Computed values

gas-phase EI fragmentation SiH₂=NH + e⁻ → [H]⁺ + SiHNH + 2e⁻, parent molecule: silanimine; ωB97M-V//ωB97X-D3(BJ) (remark: not checked against measurements); 0 K thermochemical limit for the reaction 16.86 eV
gaseous Bi(SiH3)⁻, doublet, anion of: (silyl)bismuth; ωB97X-D3(BJ); net atomic charge of bismuth in the Hirshfeld scheme -0.62 e; total charge of the silyl moiety in the Hirshfeld scheme -0.38 e; Hirshfeld ρ_s(Bi) 0.90; net spin on the silyl (SiH₃) ligand in the Hirshfeld scheme 0.10
clean (100)-oriented TiN surface, reaction [C5H4N]* + Mo(NtBu)2(NMe2)2 → NMe2* + [C5H4N]Mo(NtBu)2(NMe2)* (Mo(NtBu)2(NMe2)2 = bis(tert-butylimido)bis(dimethylamido)molybdenum) at a full inhibitor layer of pyridine (bound by pyridine → C5H4N* + ½ H2; 4.5 per nm²), less one molecule per cell,, supercell area of 1.78 nm²; r2SCAN+rVV10 (remark: not checked against measurements; from a constrained structure, not a true saddle); apparent barrier (transition state vs. separated reactants) 3.29 eV; ΔE‡ (from the adsorbed state) 4.03 eV
CoSi(100) with a mixed Co/Si surface termination, covered by an acac adlayer, 1.17 nm² cell, acac: acetylacetonate; RPBE//rev-vdW-DF2 (remark: not checked against measurements); mean formation energy per adsorbate at 0.9 per nm², referenced to CH₄(g), H₂O(g) and H₂(g) 5.94 eV; mean formation energy per adsorbate at 1.7 per nm², referenced to CH₄(g), H₂O(g) and H₂(g) 5.95 eV; mean formation energy per adsorbate at 2.6 per nm², referenced to CH₄(g), H₂O(g) and H₂(g) 6.30 eV; mean formation energy per adsorbate at 3.4 per nm², referenced to CH₄(g), H₂O(g) and H₂(g) 6.73 eV; mean formation energy per adsorbate at 4.3 per nm², referenced to CH₄(g), H₂O(g) and H₂(g) 6.97 eV; mean formation energy per adsorbate at 5.1 per nm², referenced to CH₄(g), H₂O(g) and H₂(g) 7.38 eV
conversion of [WO₄]²⁻ and C₆H₈O₇ to [WO₂(C₆H₅O₇)(OH)]²⁻ and H₂O in the aqueous phase, ligand, in any protonation state: citrate; LC-ωPBE-D3(BJ)/SMD//B3LYP-D4 with no outer waters (remark: not checked against measurements, and ωB97M-V/SMD's mean absolute error on binding constants is 8.1 log units); log K_eq at 25 °C 19.6
oxygen vacancy near the a-Al₂O₃/a-In₃GaZn₂O₈ interface, 5.2 Å deep in the a-Al₂O₃ layer measured from interface 2, bonded to 3 Al; TASK (remark: one site in one model; one charge is only metastable; the glass itself may hold the carrier; the same calculation in HSE06 missed its lab check); trap energy E_T − E_V for the +1/0 transition, with respect to the a-In₃GaZn₂O₈ valence band 2.54 eV
bare Si(100), with buckled dimers (p(2×2)), In atom (bonded to Cl, and to 2 Si of the surface) of intact adsorbed InCl3, coverage 0.85 per nm²; PBEsol ΔSCF on r2SCAN+rVV10 geometries (remark: its lab check passed, but had no case like this; partly dissociated, with a bond stretched by over 18%; its calibration, in a metal, may not carry over; at best metastable, as a reacted form is lower); In 3d5/2 XPS peak position on a binding-energy scale zeroed at the adsorbate-free surface's vacuum level and calibrated with one measured line 449.31 eV
a-SiOC (9 at.% C, H-free, Si₄₂C₁₀O₆₄ supercell), reaction Si-O + NH3 → Si-NH2 + H-O of one molecule with one Si-O bond, site-averaged over 3 representative bonds; rev-vdW-DF2 on r2SCAN+rVV10 geometries (remark: the same calculation in r2SCAN+rVV10 missed its lab check on reaction energies; the glass is a bond-switching model; at some sites the attacked bond doesn't fully break); E(product) − E(empty glass) − E(free molecule) 1.01 eV
intermediate species in the vapor-phase ligand exchange of MoOF₄ with AlH(CH₃)₂ producing MoH(O)F₃ and Al(CH₃)₂F, singlet state, old and new bonds both present; PW6B95-D3(BJ)//ωB97X-D3(BJ) (ωB97X-V for some structures) (remark: not checked against measurements); enthalpy relative to the separated reactants at 298 K -149.0 kJ/mol
polar Pca2₁ phase of ZrO₂ with 3.12 cat.% Gd and 3.12 cat.% Ta, zero external stress, random alloy modelled by one Zr₃₀GdTaO₆₄ SQS; r2SCAN (remark: not checked against measurements); direction-averaged optical permittivity 5.04
monoclinic ZrO2 (P21/c), Os on Zr's site, net spin 2 μB at charge +2 and 3 μB at charge +1; r2SCAN (remark: a lower electronic state was found; the host also self-traps holes; such energies were too low in their lab check); vertical absorption energy for exciting a valence band electron to the defect at charge +2 2.48 eV
free pair of neutral phosphorus and cesium atoms, lowest-lying state found, unrestricted orbitals; scalar-relativistic r2SCAN; 2M_S at R = 2 Å 0.00; 2M_S at R = 2.2 Å 0.00; 2M_S at R = 2.4 Å 2; 2M_S at R = 2.6 Å 2
one Cr atom on a free-standing trigonal-prismatic (1H) MoTe₂ monolayer lacking one Te atom in the upper face and the Te atom directly beneath it; r2SCAN+rVV10 (remark: not checked against measurements; assumes that the spin changes freely; leaving the opening costs more); penetration barrier through the sheet from the landing site 0.85 eV
the gas-phase dissociative ionization e⁻ + SnH2Br2 → SnH2Br + Br⁺ + 2 e⁻; ωB97M-V//ωB97X-D3(BJ) (remark: not checked against measurements); 0 K thermochemical limit for the reaction 14.95 eV
HCO⁻ + F dissociation channel of isolated HCOF⁻; ωB97M-V//ωB97X-D3(BJ) (remark: not checked against measurements; the ion is at best metastable); ΔE of dissociation at 0 K 4.19 eV
dissociative ionization channel e⁻ + InOBr → InO⁺ + Br + 2e⁻ (gas phase, cation as an ion–neutral complex); PBE0-D3(BJ)//ωB97X-D3(BJ) (remark: not checked against measurements); 0 K thermochemical limit for the reaction 11.56 eV
hydroxylated α-cristobalite SiO₂(101) (single silanols, 4.9 OH/nm²), C atom (in C8H21HfO4; bonded to 3 H and C; C-C 1.52 Å; one of 2 alike) of reacted Hf(OEt)4 (turned into C8H21HfO4 (with H from the slab, on O)), adsorption density 0.61 nm⁻²; PBEsol ΔSCF on r2SCAN+rVV10 geometries (remark: its lab check passed, but had no case like this; other products may be lower); C 1s XPS peak position on a binding-energy scale zeroed at the adsorbate-free surface's vacuum level and calibrated with one measured line 289.73 eV
H/Si(001)-(2×1), reaction H* + H* → H2(g) (recombinative desorption) at the two atoms of one dimer (Ge-H and Ge-H), surface supercell of 2.36 nm²; ωB97M-V//r2SCAN+rVV10 (remark: not checked against measurements); reaction energy ΔE_r to the isolated products 1.69 eV; reaction energy to the adsorbed products, before desorption 1.59 eV; energy needed to release the adsorbed product into the gas phase 0.10 eV
an isolated pair of neutral Li and Ga atoms, lowest electronic state found, head-on collision, by centre-of-mass energy; scalar-relativistic CCSD(T) (remark: not checked against measurements); r_min at 1 eV 1.781 angstrom; r_min at 3 eV 1.525 angstrom; r_min at 10 eV 1.190 angstrom; r_min at 30 eV 0.900 angstrom; r_min at 100 eV 0.646 angstrom; r_min at 300 eV 0.4411 angstrom
rutile NiF2 (P42/mnm); optB88-vdW//rev-vdW-DF2 (remark: open d shells are described poorly without a U; only collinear orders in a small cell were searched); net magnetic moment per f.u. 0.00 Bohr magnetons; maximum on-site magnetic moment 1.62 Bohr magnetons [lab value: ordered moment = 1.96 μB (rutile with small orthorhombic distortion below TN, single crystal, for Ni, 10 K, high-energy nonresonant magnetic x-ray diffraction)]
GaN (P63mc) with Be on 2.08% of the Ga sites (9.2×10²⁰ cm⁻³), periodic array of neutral dopants, at the undoped r2SCAN lattice; r2SCAN (remark: not checked against measurements); average linear lattice strain if the cell were allowed to relax -0.219 %; stress-free strain along c -0.191 %; stress-free strain perpendicular to c -0.234 %; (Δa/a)/N_dopant -2.40 Å³; calculated ΔE_g from dopant-induced strain only 0.043 eV
gas-phase reaction SeH(NEt2) → SeH(NHEt) + C2H4; ωB97M-V//PBE0-D3(BJ) (remark: not checked against measurements); enthalpy of activation, ΔH‡, at T = 298 K for one step 284.0 kJ/mol; one-step activation free energy at 298 K and 1 bar 281 kJ/mol; one-step activation free energy at 500 K and 1 bar 279 kJ/mol; one-step activation free energy at 700 K and 1 bar 276 kJ/mol
W(110)-(2×1)-O (0.5 ML, threefold hollow sites), reaction Hf(NEtMe)4 → C12H31HfN4* + H* (by C-H scission, on the surface's metal atoms; Hf(NEtMe)4 = tetrakis(ethylmethylamido)hafnium), supercell area of 1.13 nm²; rev-vdW-DF2//r2SCAN+rVV10 (remark: r2SCAN+rVV10 missed its lab check on barriers; crowded by its periodic images); ΔE‡ (from the adsorbed state) 0.40 eV; apparent barrier (transition state vs. separated reactants) -1.77 eV
gas-phase reaction Sn(iPr)(NMe2)3 + H2O → Sn(NMe2)3(OH) + C3H8; PBE0-D3(BJ) (remark: not checked against measurements; the barrier from the reactants' complex may be much higher); enthalpy of activation at 298 K (one step, relative to separated reactants) 131.5 kJ/mol; entropy of the transition state relative to the separated reactants at 298 K and 1 bar, single step -153 J/(mol K)
La-doped polar orthorhombic Hf₀.₅Zr₀.₅O₂ (Pca2₁) with La on 6.25% of cation sites and charge-compensating vacancies on 1.56% of O sites, (001) epitaxial film, biaxial strain of +2%, alloy modelled by one Hf₁₅Zr₁₅La₂O₆₃ SQS, spatially uniform switching via a tetragonal structure; HSE06 on r2SCAN+rVV10 geometries (remark: not checked against measurements; the tetragonal structure is no minimum here, so the path may pass by others); activation barrier for ferroelectric switching 53.1 meV per formula unit
In-Ga-Zn oxide (amorphous, 2:1:3 metal atomic ratio), In atom (bonded to 5 O at 2.07 to 2.23 Å), non-defective cell, melt-quench realization 2; r2SCAN with semicore states (remark: such values missed their lab check, which had only other elements; a learned potential made the glass); quadrupole coupling constant C_Q of ¹¹⁵In 401 MHz
HZO (P2₁), Ta_Zr center, atomically ordered alloy; r2SCAN (remark: the spin is unsure); N_unpaired (q = +1) 0.0; N_unpaired (q = 0) 1; N_unpaired (q = -1) 2; Ta site-projected magnetic moment inside the PAW augmentation sphere, defect charge 0 0.66 Bohr magnetons; Ta site-projected magnetic moment inside the PAW augmentation sphere, defect charge -1 1.16 Bohr magnetons
molybdenum (111) substrate carrying an adsorbed layer of atomic silicon, A = 1.2 nm²; r2SCAN+rVV10//rev-vdW-DF2 (remark: lies above a mixture of thinner and denser layers in rev-vdW-DF2); ΔE_f per adsorbate at 2.5 nm^-2 vs. SiH₄(g) and H₂(g), mean -2.06 eV
Rh (fcc) sigma-9 (221)[11̄0] symmetric tilt boundary containing Ti, one Rh atom replaced by solute per 0.87 nm² of GB, 2.4 Å from the boundary plane; r2SCAN (remark: this method missed its lab check); energy change on moving the solute from a substitutional site in bulk Rh to the segregation site 0.19 eV
solution-phase reaction HCl + In(OH)₂(NH₂)(H₂O) → NH₃ + InCl(OH)₂(H₂O) (solvent: water), un-ionized molecules at 1 M in pure water, without explicit solvation; PBE0-D3(BJ)/SMD//B3LYP-D4 (remark: checked against only a few measurements); Gibbs free energy of reaction at 25 °C -56.3 kJ/mol
free-standing monolayer 2H-MoS2; r2SCAN+rVV10 with spin–orbit coupling (remark: such values missed their lab check); VBM relative to the vacuum level -6.12 eV
gallium nitride, Fᵢ center, charge 0, spin 1/2, about Cs symmetry, nucleus: N with 4 Ga at 1.93 to 1.97 Å, 2.72 Å from the atom with the most spin; r2SCAN on HSE06 geometries (remark: this charge is never the stable one); ¹⁴N nuclear quadrupole coupling constant 0.23 MHz; spin density integrated over the atom's Voronoi cell 0.086 electrons